First-principles data

compound; space group; system; theory; theoretical bandgap energy [eV]; observed
W-Mo-Ir-Ag compound W4Mo2Ir3Ag3; Pm; -; DFT (PBEsol); 0.00; -
ordered Hf0.5Zr0.5Mo2N3; R3; +1.6% biaxial strain in the (0001) plane; DFT (PBE); 0.00; -
Al2BN3; P63mc; -; mBJ; 5.59; -
SiC; P3m1; -; DFT (r2SCAN); 2.12; SiC (4H polytype, P63mc): band gap = 3.26 eV